Relaxed structures from a DFT study of Ce on Sc's site in Sc2O3 (Ia-3)

They can include metastable forms and reference structures, such as a clean host or a free molecule. Learned potentials proposed many of the starting structures, and made any amorphous part.

A periodic cell (CeO48Sc31, charge +1), relaxed in r2SCAN:
80
Lattice="0 0 -9.8336 0 9.8336 0 9.8336 0 0" pbc="T T T"
Sc 7.347 7 -9.829
Sc 2.525 7.666 -9.815
O 3.494 1.281 -8.901
O 6.291 3.64 -8.896
O 1.393 6.178 -8.885
O 8.376 8.517 -8.803
O 0.932 3.495 -8.555
O 8.799 1.456 -8.518
O 5.842 6.3 -8.541
O 3.995 8.433 -8.542
O 6.178 0.949 -8.44
O 3.623 3.979 -8.449
O 8.536 5.837 -8.44
O 1.316 8.799 -8.376
Sc 4.9 2.458 -7.723
Sc 9.81 7.306 -7.669
Sc 2.112 4.901 -7.377
Sc 7.011 4.915 -7.367
Sc 2.836 9.826 -7.351
Sc 7.664 0.02 -7.309
Sc 9.826 2.485 -7.001
Sc 4.919 7.364 -7.017
O 1.281 0.933 -6.341
O 8.537 3.99 -6.305
O 3.627 5.849 -6.314
O 6.193 8.892 -6.295
O 3.979 1.385 -6.211
O 5.847 3.522 -6.208
O 0.939 6.293 -6.197
O 8.884 8.437 -6.181
O 1.385 3.624 -5.858
O 8.434 1.295 -5.841
O 6.311 6.205 -5.849
O 3.532 8.537 -5.847
Sc 0 0 -4.92
Sc 4.917 0 -4.918
Sc 2.458 2.112 -4.936
Sc 7.363 2.82 -4.917
Sc 4.914 4.916 -4.919
Sc 9.832 4.917 -4.92
Sc 2.468 7.013 -4.922
Sc 7.374 7.722 -4.904
O 6.301 1.295 -3.991
O 3.518 3.628 -3.989
O 8.445 6.208 -3.981
O 1.398 8.539 -3.999
O 0.949 1.396 -3.657
O 8.893 3.539 -3.643
O 3.985 6.312 -3.631
O 5.855 8.447 -3.626
O 3.638 0.94 -3.542
O 6.205 3.984 -3.524
O 1.294 5.843 -3.535
O 8.551 8.9 -3.497
Sc 4.912 2.469 -2.824
Sc 0.006 7.348 -2.836
Sc 7 0.007 -2.487
Sc 2.821 4.919 -2.472
Sc 7.72 4.93 -2.462
Sc 2.165 9.811 -2.528
Sc 0.019 2.527 -2.17
Sc 4.931 7.375 -2.115
O 8.515 1.035 -1.458
O 1.294 3.994 -1.402
O 6.208 5.854 -1.39
O 3.653 8.884 -1.397
O 5.834 1.4 -1.297
O 3.987 3.531 -1.299
O 8.897 6.337 -1.284
O 1.03 8.378 -1.319
O 1.456 1.318 -1.034
O 8.436 3.655 -0.952
O 3.538 6.195 -0.943
O 6.338 8.552 -0.939
Sc 4.916 -0.001 -0.002
Ce 9.833 -0.001 -0.004
Sc 7.305 2.168 -0.024
Sc 2.485 2.835 -0.007
Sc -0.001 4.916 -0.003
Sc 4.914 4.917 -0.004

A periodic cell (CeO48Sc31, charge -1, atomic moments summing to 1.7 μB), relaxed in r2SCAN with forces of up to 0.25 eV/Å left:
80
Lattice="0 0 -9.8336 0 9.8336 0 9.8336 0 0" pbc="T T T"
Sc 7.353 7.001 -9.807
Sc 2.523 7.664 -9.804
O 3.478 1.274 -8.906
O 6.283 3.64 -8.895
O 1.403 6.155 -8.89
O 8.304 8.475 -8.724
O 0.929 3.48 -8.563
O 8.721 1.529 -8.477
O 3.624 3.979 -8.451
O 5.838 6.295 -8.536
O 4.029 8.431 -8.54
O 6.154 0.945 -8.434
O 8.537 5.802 -8.434
O 1.358 8.721 -8.307
Sc 4.888 2.453 -7.732
Sc 9.8 7.309 -7.668
Sc 2.101 4.888 -7.383
Sc 7.002 4.904 -7.367
Sc 2.831 9.806 -7.356
Sc 7.663 0.032 -7.313
Sc 9.804 2.481 -7.004
Sc 4.928 7.363 -7.005
O 1.272 0.931 -6.356
O 8.532 3.994 -6.296
O 3.629 5.838 -6.322
O 6.191 8.892 -6.287
O 3.978 1.385 -6.211
O 5.837 3.515 -6.205
O 0.939 6.284 -6.195
O 8.888 8.431 -6.157
O 1.384 3.624 -5.857
O 8.431 1.294 -5.807
O 6.319 6.203 -5.84
O 3.537 8.534 -5.842
Sc -0.001 0 -4.918
Sc 4.916 0 -4.92
Sc 2.452 2.103 -4.947
Sc 7.363 2.828 -4.907
Sc -0.001 4.916 -4.918
Sc 4.916 4.917 -4.92
Sc 2.469 7.003 -4.932
Sc 7.379 7.731 -4.892
O 6.294 1.298 -3.996
O 3.513 3.631 -3.998
O 8.446 6.209 -3.982
O 1.402 8.537 -4.032
O 0.944 1.404 -3.681
O 3.64 0.941 -3.552
O 8.891 3.549 -3.645
O 3.995 6.318 -3.632
O 5.852 8.448 -3.627
O 6.203 3.995 -3.517
O 1.299 5.84 -3.541
O 8.558 8.902 -3.482
Sc 4.904 2.469 -2.833
Sc 0.026 7.353 -2.835
Sc 7.001 0.028 -2.482
Sc 2.827 4.928 -2.472
Sc 7.731 4.945 -2.456
Sc 2.166 9.802 -2.526
Sc 0.031 2.524 -2.173
Sc 4.944 7.38 -2.104
O 8.474 1.111 -1.531
O 1.293 4.031 -1.404
O 6.208 5.854 -1.388
O 1.111 8.304 -1.362
O 3.676 8.888 -1.406
O 5.802 1.401 -1.297
O 3.993 3.539 -1.302
O 8.902 6.354 -1.276
O 1.527 1.359 -1.114
O 8.429 3.678 -0.948
O 3.548 6.191 -0.943
O 6.353 8.559 -0.933
Sc 7.309 2.169 -0.035
Sc 2.478 2.832 -0.031
Sc 4.916 4.917 -0.002
Sc 9.832 4.917 -0.002
Sc 4.915 9.832 -0.002
Ce 9.832 9.833 -0.002

A periodic cell (CeO48Sc31, atomic moments summing to 0.9 μB), relaxed in r2SCAN:
80
Lattice="0 0 -9.8336 0 9.8336 0 9.8336 0 0" pbc="T T T"
Sc 7.354 7.007 -9.809
Sc 2.517 7.659 -9.809
O 3.477 1.272 -8.899
O 6.282 3.64 -8.893
O 1.397 6.157 -8.888
O 8.32 8.481 -8.738
O 0.936 3.479 -8.564
O 8.734 1.513 -8.485
O 3.623 3.975 -8.452
O 5.841 6.292 -8.534
O 4.022 8.433 -8.543
O 6.157 0.947 -8.438
O 8.539 5.81 -8.436
O 1.35 8.735 -8.323
Sc 4.89 2.451 -7.729
Sc 9.806 7.314 -7.661
Sc 2.106 4.892 -7.385
Sc 7.01 4.905 -7.369
Sc 2.825 9.805 -7.358
Sc 7.658 0.026 -7.317
Sc 9.805 2.478 -7.01
Sc 4.927 7.367 -7.013
O 1.271 0.936 -6.357
O 8.531 3.991 -6.295
O 3.629 5.844 -6.32
O 6.193 8.891 -6.285
O 3.974 1.382 -6.212
O 5.842 3.516 -6.206
O 0.94 6.283 -6.196
O 8.885 8.435 -6.16
O 1.382 3.624 -5.862
O 8.432 1.294 -5.814
O 6.316 6.203 -5.845
O 3.54 8.531 -5.845
Sc 4.915 -0.001 -4.919
Sc 9.832 0 -4.92
Sc 2.45 2.107 -4.945
Sc 7.366 2.823 -4.908
Sc 4.915 4.916 -4.919
Sc 9.832 4.916 -4.919
Sc 2.465 7.011 -4.93
Sc 7.381 7.726 -4.894
O 6.291 1.302 -3.993
O 3.514 3.63 -3.994
O 8.449 6.209 -3.976
O 1.399 8.54 -4.025
O 0.946 1.398 -3.679
O 3.638 0.942 -3.553
O 8.891 3.55 -3.642
O 3.989 6.317 -3.633
O 5.858 8.45 -3.626
O 6.202 3.988 -3.518
O 1.3 5.842 -3.543
O 8.56 8.897 -3.482
Sc 4.903 2.466 -2.825
Sc 0.026 7.355 -2.829
Sc 7.006 0.027 -2.481
Sc 2.822 4.928 -2.469
Sc 7.724 4.941 -2.454
Sc 2.174 9.806 -2.521
Sc 0.026 2.518 -2.177
Sc 4.941 7.382 -2.11
O 8.481 1.097 -1.515
O 1.293 4.023 -1.403
O 6.208 5.858 -1.386
O 1.096 8.32 -1.354
O 3.675 8.886 -1.4
O 5.809 1.4 -1.296
O 3.99 3.541 -1.304
O 8.895 6.354 -1.275
O 1.512 1.352 -1.101
O 8.434 3.675 -0.951
O 3.549 6.194 -0.944
O 6.354 8.561 -0.94
Ce 0 0.001 -0.002
Sc 4.916 0 -0.002
Sc 7.313 2.175 -0.03
Sc 2.477 2.826 -0.03
Sc -0.001 4.916 -0.003
Sc 4.915 4.916 -0.003

A periodic cell (CeO48Sc31, charge +1), relaxed in r2SCAN:
80
Lattice="0 0 -9.8336 0 9.8336 0 9.8336 0 0" pbc="T T T"
O 3.586 1.324 -8.963
O 6.319 3.63 -8.9
O 1.383 6.189 -8.903
O 8.413 8.532 -8.896
O 8.901 1.384 -8.552
O 3.983 8.386 -8.587
O 0.941 3.515 -8.544
O 8.535 5.833 -8.451
O 5.858 6.303 -8.546
O 1.218 8.827 -8.509
O 6.205 0.935 -8.446
O 3.632 3.983 -8.447
Sc 4.955 2.497 -7.744
Sc 9.785 7.327 -7.729
Sc 2.111 4.918 -7.377
Sc 7.02 4.918 -7.377
Ce 2.755 9.831 -7.378
Sc 7.725 9.832 -7.378
Sc 9.784 2.507 -7.027
Sc 4.957 7.338 -7.012
O 8.535 4.002 -6.305
O 3.633 5.853 -6.306
O 6.204 8.899 -6.31
O 1.217 1.004 -6.247
O 3.981 1.445 -6.17
O 5.858 3.531 -6.21
O 0.942 6.322 -6.21
O 8.902 8.449 -6.203
O 8.412 1.302 -5.859
O 1.383 3.645 -5.85
O 6.319 6.205 -5.853
O 3.585 8.507 -5.791
Sc 4.958 0.006 -4.87
Sc 9.776 0.016 -4.871
Sc 2.438 2.16 -4.854
Sc 7.374 2.824 -4.91
Sc 4.92 4.918 -4.913
Sc 9.831 4.926 -4.914
Sc 2.455 6.999 -4.893
Sc 7.38 7.726 -4.92
O 6.321 1.296 -3.969
O 3.526 3.64 -3.972
O 8.438 6.209 -3.983
O 1.386 8.556 -4.008
O 0.935 1.401 -3.602
O 8.902 3.527 -3.627
O 3.986 6.302 -3.624
O 5.862 8.443 -3.627
O 3.63 0.952 -3.514
O 6.206 3.981 -3.524
O 1.291 5.853 -3.52
O 8.536 8.894 -3.514
Sc 4.923 2.469 -2.804
Sc 9.831 7.367 -2.824
Sc 2.11 0.001 -2.462
Sc 7.025 0.001 -2.46
Sc 2.817 4.916 -2.461
Sc 7.729 4.916 -2.462
Sc 9.831 2.467 -2.098
Sc 4.924 7.365 -2.117
O 8.536 0.943 -1.407
O 1.292 3.978 -1.401
O 6.207 5.85 -1.397
O 3.631 8.883 -1.407
O 5.862 1.394 -1.294
O 3.985 3.53 -1.296
O 8.901 6.305 -1.295
O 0.934 8.435 -1.321
O 3.527 6.193 -0.95
O 6.323 8.539 -0.953
O 1.387 1.278 -0.913
O 8.438 3.625 -0.938
Sc 2.438 7.674 -0.072
Sc 9.778 9.819 -0.051
Sc 7.38 2.109 -0.001
Sc 2.456 2.835 -0.025
Sc 4.92 4.916 -0.008
Sc 9.832 4.908 -0.007
Sc 7.374 7.011 -0.013
Sc 4.959 9.828 -0.049

A periodic cell (CeO48Sc31, charge -1), relaxed in r2SCAN with forces of up to 0.18 eV/Å left:
80
Lattice="0 0 -9.8336 0 9.8336 0 9.8336 0 0" pbc="T T T"
Sc 7.386 2.106 -9.829
Sc 0.007 4.923 -9.82
Sc 4.929 4.919 -9.832
Sc 7.403 7.006 -9.822
O 3.622 1.329 -8.979
O 6.325 3.623 -8.895
O 1.416 6.19 -8.905
O 8.414 8.54 -8.893
O 8.909 1.387 -8.559
O 4.015 8.32 -8.607
O 1.221 8.861 -8.628
O 0.947 3.513 -8.543
O 5.888 6.287 -8.539
O 6.215 0.932 -8.441
O 3.641 3.98 -8.446
O 8.56 5.827 -8.442
Sc 4.945 2.476 -7.73
Sc 0.062 7.411 -7.675
Sc 2.1 4.897 -7.373
Sc 7.046 4.919 -7.373
Sc 7.727 9.829 -7.376
Ce 2.725 9.774 -7.329
Sc 9.788 2.492 -7.019
Sc 4.969 7.343 -7.004
O 8.539 3.983 -6.289
O 3.622 5.846 -6.326
O 6.227 8.911 -6.31
O 1.201 1.067 -6.228
O 5.873 3.541 -6.208
O 0.863 6.191 -6.221
O 8.851 8.431 -6.197
O 4.019 1.497 -6.121
O 8.399 1.291 -5.871
O 1.398 3.636 -5.83
O 6.325 6.203 -5.847
O 3.732 8.486 -5.715
Sc 2.381 7.08 -5.025
Sc 4.975 0.031 -4.878
Sc 2.453 2.158 -4.851
Sc 7.38 2.814 -4.909
Sc 0.008 4.899 -4.894
Sc 4.908 4.937 -4.911
Sc 7.386 7.722 -4.906
Sc 0.024 9.785 -4.931
O 3.537 3.648 -3.958
O 8.429 6.189 -3.967
O 6.35 1.305 -3.938
O 1.407 8.555 -3.937
O 0.954 1.401 -3.596
O 8.888 3.502 -3.611
O 4.008 6.307 -3.63
O 5.885 8.455 -3.618
O 3.654 0.965 -3.482
O 6.208 3.99 -3.519
O 1.293 5.858 -3.534
O 8.55 8.876 -3.511
Sc 4.939 2.471 -2.789
Sc 0.01 7.367 -2.824
Sc 2.11 0.005 -2.457
Sc 2.818 4.944 -2.483
Sc 7.047 9.825 -2.459
Sc 7.739 4.911 -2.45
Sc 0.015 2.462 -2.096
Sc 4.934 7.364 -2.13
O 8.538 0.961 -1.419
O 1.303 3.985 -1.401
O 6.217 5.846 -1.388
O 3.643 8.883 -1.416
O 5.87 1.386 -1.279
O 3.996 3.537 -1.29
O 8.912 6.304 -1.286
O 0.932 8.429 -1.331
O 3.543 6.189 -0.96
O 1.392 1.286 -0.918
O 8.446 3.628 -0.925
O 6.342 8.532 -0.947
Sc 2.454 7.681 -0.074
Sc 9.779 9.807 -0.067
Sc 2.469 2.821 -0.018
Sc 4.952 9.806 -0.023

A periodic cell (CeO48Sc31, charge -1, atomic moments summing to 1.7 μB), relaxed in r2SCAN with forces of up to 0.30 eV/Å left:
80
Lattice="0 0 -9.8336 0 9.8336 0 9.8336 0 0" pbc="T T T"
O 3.66 1.356 -9.027
O 6.322 3.625 -8.902
O 1.395 6.169 -8.911
O 8.373 8.527 -8.89
O 8.896 1.38 -8.552
O 4.019 8.308 -8.639
O 1.157 8.769 -8.563
O 0.922 3.53 -8.54
O 8.537 5.821 -8.46
O 5.874 6.287 -8.546
O 6.213 0.924 -8.441
O 3.633 3.989 -8.443
Sc 4.947 2.477 -7.737
Sc 9.779 7.329 -7.737
Ce 2.733 0.009 -7.382
Sc 7.721 0 -7.379
Sc 2.105 4.915 -7.379
Sc 7.019 4.916 -7.377
Sc 9.788 2.496 -7.022
Sc 4.945 7.354 -7.019
O 8.54 4.013 -6.297
O 3.632 5.843 -6.311
O 6.213 8.904 -6.312
O 1.159 1.05 -6.183
O 5.874 3.549 -6.209
O 0.938 6.321 -6.209
O 8.903 8.447 -6.196
O 4.019 1.53 -6.115
O 8.375 1.304 -5.861
O 6.32 6.21 -5.853
O 1.387 3.666 -5.843
O 3.646 8.481 -5.738
Sc 4.947 0.03 -4.892
Sc 9.775 0.035 -4.869
Sc 2.441 2.162 -4.857
Sc 7.369 2.831 -4.91
Sc 0.001 4.931 -4.915
Sc 4.92 4.919 -4.919
Sc 2.467 7.013 -4.904
Sc 7.375 7.736 -4.921
O 6.333 1.303 -3.955
O 3.53 3.651 -3.96
O 8.431 6.208 -3.986
O 1.382 8.56 -4.008
O 0.93 1.409 -3.584
O 8.902 3.528 -3.628
O 3.991 6.298 -3.626
O 5.865 8.449 -3.633
O 3.636 0.961 -3.494
O 6.205 3.991 -3.52
O 1.289 5.86 -3.518
O 8.532 8.89 -3.508
Sc 4.928 2.468 -2.795
Sc 9.829 7.374 -2.828
Sc 2.103 0.005 -2.461
Sc 7.022 0 -2.459
Sc 2.811 4.913 -2.459
Sc 7.736 4.918 -2.461
Sc 9.829 2.463 -2.09
Sc 4.928 7.366 -2.123
O 8.532 0.95 -1.416
O 1.289 3.975 -1.401
O 6.204 5.841 -1.402
O 3.635 8.872 -1.439
O 5.867 1.385 -1.29
O 3.988 3.53 -1.291
O 8.905 6.307 -1.297
O 0.936 8.431 -1.34
O 3.529 6.181 -0.963
O 6.333 8.526 -0.967
O 1.38 1.274 -0.919
O 8.425 3.63 -0.938
Sc 2.443 7.673 -0.067
Sc 7.377 2.099 0.001
Sc 2.451 2.814 -0.002
Sc 0.001 4.904 -0.008
Sc 4.919 4.912 -0.004
Sc 7.373 7.002 -0.014
Sc 4.948 9.803 -0.035
Sc 9.78 9.806 -0.043

A periodic cell (CeO48Sc31, atomic moments summing to 0.9 μB), relaxed in r2SCAN:
80
Lattice="0 0 -9.8336 0 9.8336 0 9.8336 0 0" pbc="T T T"
Sc 7.375 2.101 -9.832
O 3.64 1.351 -9.01
O 6.321 3.625 -8.9
O 1.39 6.169 -8.91
O 8.377 8.527 -8.895
O 8.907 1.379 -8.555
O 4.008 8.318 -8.63
O 1.163 8.779 -8.565
O 0.944 3.508 -8.542
O 8.541 5.825 -8.459
O 5.875 6.287 -8.546
O 6.214 0.928 -8.444
O 3.634 3.989 -8.445
Sc 4.948 2.482 -7.737
Sc 9.784 7.333 -7.734
Sc 7.725 -0.001 -7.378
Sc 2.112 4.916 -7.377
Sc 7.022 4.918 -7.377
Ce 2.721 9.828 -7.368
Sc 9.781 2.505 -7.019
Sc 4.949 7.351 -7.019
O 8.539 4.012 -6.295
O 3.634 5.845 -6.31
O 6.215 8.904 -6.312
O 1.161 1.059 -6.193
O 5.875 3.547 -6.21
O 0.943 6.325 -6.213
O 8.902 8.453 -6.2
O 4.007 1.516 -6.126
O 8.377 1.308 -5.861
O 6.32 6.209 -5.854
O 1.387 3.667 -5.844
O 3.646 8.478 -5.74
Sc 4.948 0.028 -4.89
Sc 9.777 0.037 -4.873
Sc 2.44 2.165 -4.859
Sc 7.37 2.832 -4.906
Sc 0.003 4.934 -4.915
Sc 4.918 4.919 -4.917
Sc 2.466 7.014 -4.902
Sc 7.374 7.732 -4.922
O 6.326 1.305 -3.957
O 3.528 3.648 -3.962
O 8.433 6.209 -3.984
O 1.381 8.563 -4.015
O 0.934 1.403 -3.577
O 8.905 3.531 -3.624
O 3.988 6.3 -3.626
O 5.865 8.45 -3.63
O 3.629 0.961 -3.499
O 6.206 3.988 -3.521
O 1.29 5.861 -3.518
O 8.532 8.892 -3.513
Sc 4.926 2.467 -2.797
Sc 9.829 7.373 -2.833
Sc 2.107 0.001 -2.46
Sc 7.019 0.001 -2.462
Sc 2.815 4.916 -2.461
Sc 7.731 4.917 -2.461
Sc 9.829 2.461 -2.089
Sc 4.925 7.367 -2.126
O 8.531 0.943 -1.409
O 1.292 3.971 -1.403
O 6.206 5.846 -1.401
O 3.63 8.875 -1.424
O 5.865 1.385 -1.291
O 3.989 3.534 -1.296
O 8.905 6.302 -1.297
O 0.933 8.431 -1.345
O 3.527 6.187 -0.96
O 6.326 8.53 -0.965
O 1.379 1.269 -0.901
O 8.434 3.625 -0.937
Sc 2.44 7.671 -0.065
Sc 9.772 9.792 -0.054
Sc 2.469 2.82 -0.019
Sc 0.004 4.901 -0.006
Sc 4.919 4.915 -0.005
Sc 7.37 7.003 -0.015
Sc 4.947 9.807 -0.033

A periodic cell (CeO48Sc31, charge -3), relaxed in r2SCAN with forces of up to 0.29 eV/Å left:
80
Lattice="0 0 -9.8336 0 9.8336 0 9.8336 0 0" pbc="T T T"
Sc 7.379 2.101 -9.83
Sc -0.001 4.923 -9.815
Sc 4.92 4.913 -9.829
Sc 7.4 6.998 -9.815
O 3.614 1.328 -8.985
O 6.325 3.628 -8.894
O 1.417 6.183 -8.907
O 8.406 8.535 -8.891
O 1.213 8.876 -8.653
O 8.897 1.385 -8.557
O 4.031 8.319 -8.613
O 0.93 3.511 -8.543
O 5.877 6.291 -8.54
O 6.202 0.927 -8.426
O 3.632 3.984 -8.44
O 8.556 5.824 -8.439
Sc 4.936 2.473 -7.731
Sc 0.086 7.433 -7.658
Sc 2.083 4.897 -7.371
Sc 7.033 4.92 -7.366
Sc 7.721 9.822 -7.378
Ce 2.696 9.74 -7.295
Sc 9.777 2.493 -7.013
Sc 4.954 7.336 -6.993
O 8.53 3.981 -6.294
O 3.61 5.833 -6.322
O 6.212 8.914 -6.308
O 1.193 1.093 -6.236
O 5.862 3.543 -6.202
O 0.825 6.16 -6.217
O 8.815 8.4 -6.195
O 4.033 1.504 -6.111
O 8.391 1.28 -5.875
O 1.395 3.638 -5.825
O 6.315 6.201 -5.838
O 3.742 8.475 -5.675
Sc 2.35 7.084 -5.052
Sc 0.05 9.747 -4.97
Sc 4.969 0.034 -4.866
Sc 2.454 2.145 -4.85
Sc 7.366 2.808 -4.912
Sc 4.895 4.937 -4.904
Sc 9.831 4.887 -4.884
Sc 7.371 7.725 -4.899
O 3.523 3.65 -3.951
O 8.418 6.183 -3.965
O 6.365 1.294 -3.93
O 1.41 8.541 -3.912
O 0.95 1.405 -3.602
O 8.874 3.487 -3.614
O 3.993 6.31 -3.63
O 5.88 8.448 -3.609
O 3.658 0.959 -3.466
O 6.199 3.99 -3.515
O 1.28 5.852 -3.526
O 8.553 8.873 -3.509
Sc 4.934 2.471 -2.792
Sc -0.001 7.361 -2.819
Sc 2.103 0.006 -2.452
Sc 2.816 4.94 -2.477
Sc 7.044 9.82 -2.454
Sc 7.733 4.904 -2.449
Sc 0.009 2.455 -2.099
Sc 4.929 7.359 -2.123
O 8.534 0.962 -1.427
O 1.292 3.986 -1.402
O 6.21 5.837 -1.386
O 3.648 8.874 -1.43
O 5.867 1.388 -1.275
O 3.991 3.524 -1.281
O 8.908 6.301 -1.282
O 0.922 8.424 -1.328
O 3.537 6.184 -0.953
O 1.386 1.285 -0.921
O 8.427 3.633 -0.923
O 6.342 8.528 -0.94
Sc 2.449 7.689 -0.067
Sc 9.77 9.812 -0.062
Sc 2.455 2.82 -0.013
Sc 4.941 9.809 -0.025

A periodic cell (CeO48Sc31, charge -3, atomic moments summing to 1.7 μB), relaxed in r2SCAN with forces of up to 0.14 eV/Å left:
80
Lattice="0 0 -9.8336 0 9.8336 0 9.8336 0 0" pbc="T T T"
Sc 4.916 4.925 -9.832
Sc 9.83 4.931 -9.815
Sc 7.397 7.005 -9.812
O 3.623 1.357 -9.03
O 6.316 3.63 -8.9
O 1.415 6.188 -8.914
O 8.408 8.546 -8.896
O 1.219 8.885 -8.67
O 8.894 1.398 -8.568
O 4.043 8.322 -8.623
O 0.931 3.511 -8.55
O 5.875 6.291 -8.539
O 6.202 0.934 -8.439
O 3.624 3.992 -8.449
O 8.55 5.822 -8.442
Sc 4.925 2.473 -7.74
Sc 0.106 7.457 -7.652
Sc 2.077 4.902 -7.374
Sc 7.03 4.926 -7.371
Sc 7.71 9.826 -7.382
Ce 2.714 9.768 -7.312
Sc 9.773 2.492 -7.014
Sc 4.94 7.345 -6.996
O 8.526 3.982 -6.296
O 3.602 5.835 -6.327
O 6.198 8.922 -6.321
O 1.192 1.112 -6.228
O 5.861 3.545 -6.211
O 0.812 6.151 -6.231
O 8.789 8.401 -6.207
O 4.038 1.517 -6.109
O 8.382 1.282 -5.889
O 1.394 3.644 -5.829
O 6.306 6.205 -5.843
O 3.736 8.463 -5.665
Sc 2.326 7.09 -5.068
Sc 0.061 9.73 -5.001
Sc 4.958 0.033 -4.882
Sc 2.447 2.152 -4.861
Sc 7.362 2.808 -4.921
Sc 4.888 4.941 -4.91
Sc 9.827 4.891 -4.891
Sc 7.361 7.729 -4.905
O 3.517 3.653 -3.957
O 8.41 6.185 -3.968
O 6.351 1.3 -3.94
O 1.407 8.545 -3.912
O 0.953 1.403 -3.6
O 8.871 3.489 -3.619
O 4.011 6.305 -3.623
O 5.875 8.455 -3.609
O 3.645 0.966 -3.477
O 6.194 3.991 -3.519
O 1.273 5.852 -3.53
O 8.551 8.87 -3.517
Sc 4.929 2.471 -2.798
Sc 9.828 7.366 -2.824
Sc 2.096 0.009 -2.458
Sc 7.725 4.908 -2.454
Sc 2.818 4.954 -2.488
Sc 7.042 9.824 -2.464
Sc 0.006 2.459 -2.107
Sc 4.926 7.369 -2.127
O 8.536 0.965 -1.432
O 1.291 3.994 -1.41
O 6.208 5.845 -1.387
O 3.638 8.884 -1.425
O 5.867 1.395 -1.288
O 3.994 3.544 -1.295
O 8.901 6.306 -1.286
O 0.919 8.428 -1.34
O 3.53 6.196 -0.955
O 1.382 1.291 -0.92
O 8.429 3.637 -0.928
O 6.342 8.537 -0.944
Sc 2.448 7.702 -0.062
Sc 9.77 9.809 -0.067
Sc 7.376 2.106 -0.003
Sc 2.464 2.831 -0.026
Sc 4.932 9.82 -0.024

A periodic cell (CeO48Sc31, charge -2, atomic moments summing to 2.3 μB), relaxed in r2SCAN:
80
Lattice="0 0 -9.8336 0 9.8336 0 9.8336 0 0" pbc="T T T"
Sc 7.383 2.1 -9.831
Sc 0.01 4.915 -9.824
Sc 4.928 4.916 -9.831
Sc 7.394 7.002 -9.83
O 3.625 1.339 -8.999
O 6.33 3.626 -8.897
O 1.422 6.172 -8.909
O 8.402 8.536 -8.896
O 8.909 1.389 -8.558
O 4.035 8.313 -8.623
O 1.196 8.828 -8.628
O 0.946 3.508 -8.543
O 5.888 6.29 -8.543
O 6.214 0.927 -8.435
O 3.641 3.985 -8.442
O 8.567 5.832 -8.439
Sc 4.945 2.471 -7.734
Sc 0.037 7.389 -7.698
Sc 2.103 4.903 -7.37
Sc 7.035 4.921 -7.372
Sc 7.731 9.83 -7.378
Ce 2.717 9.769 -7.328
Sc 9.786 2.497 -7.015
Sc 4.96 7.349 -7.002
O 8.545 3.996 -6.297
O 3.63 5.838 -6.322
O 6.223 8.912 -6.315
O 1.186 1.089 -6.214
O 5.875 3.547 -6.205
O 0.879 6.222 -6.211
O 8.864 8.424 -6.201
O 4.037 1.507 -6.113
O 8.392 1.291 -5.868
O 1.404 3.653 -5.832
O 6.327 6.207 -5.845
O 3.722 8.47 -5.687
Sc 2.411 7.05 -4.984
Sc 4.969 0.031 -4.881
Sc 2.457 2.153 -4.855
Sc 7.376 2.82 -4.911
Sc 0.008 4.907 -4.899
Sc 4.916 4.931 -4.91
Sc 7.383 7.735 -4.91
Sc 0.013 9.804 -4.931
O 3.535 3.653 -3.959
O 8.433 6.196 -3.974
O 1.407 8.556 -3.96
O 6.355 1.303 -3.941
O 0.95 1.403 -3.59
O 8.898 3.506 -3.618
O 3.995 6.308 -3.632
O 5.885 8.447 -3.616
O 3.653 0.963 -3.479
O 6.21 3.993 -3.517
O 1.292 5.857 -3.52
O 8.555 8.887 -3.511
Sc 4.941 2.469 -2.797
Sc 0.004 7.37 -2.829
Sc 2.11 0.006 -2.456
Sc 2.826 4.932 -2.473
Sc 7.744 4.912 -2.454
Sc 7.038 9.828 -2.456
Sc 0.009 2.459 -2.093
Sc 4.936 7.366 -2.124
O 8.541 0.956 -1.421
O 1.3 3.982 -1.402
O 6.215 5.84 -1.394
O 3.647 8.878 -1.425
O 5.871 1.391 -1.281
O 4 3.529 -1.286
O 8.916 6.306 -1.287
O 0.933 8.432 -1.342
O 3.541 6.185 -0.958
O 1.393 1.281 -0.909
O 8.438 3.633 -0.925
O 6.342 8.531 -0.949
Sc 2.456 7.683 -0.067
Sc 9.782 9.808 -0.06
Sc 2.475 2.823 -0.016
Sc 4.945 9.812 -0.022
